Computed values

revPBE run on hexagonal TiAl (P6̄m2, hexagonal), 1:1 superlattice finished: calculated band-gap energy = 0.00 eV; vs experimental value: TiAl (P4/mmm): band gap 0 eV (metallic, no gap)
mBJ run on trigonal HgZnSeTe (P3m1, trigonal) finished: calculated band-gap energy = 0.74 eV